First-principles data

LaPdGe2Si (I4mm, No. 107), -1% (100) biaxial strain by MS2 -> calculated E_gap 0.00 eV
cubic potassium zinc fluoride, at 5 GPa by MACE-MPA-0 (machine-learned potential) -> atomic volume 13.3 A^3/atom; vs measured: KZnF3 (Pm-3m) at ambient pressure: volume 13.29 Å³/atom (diffraction)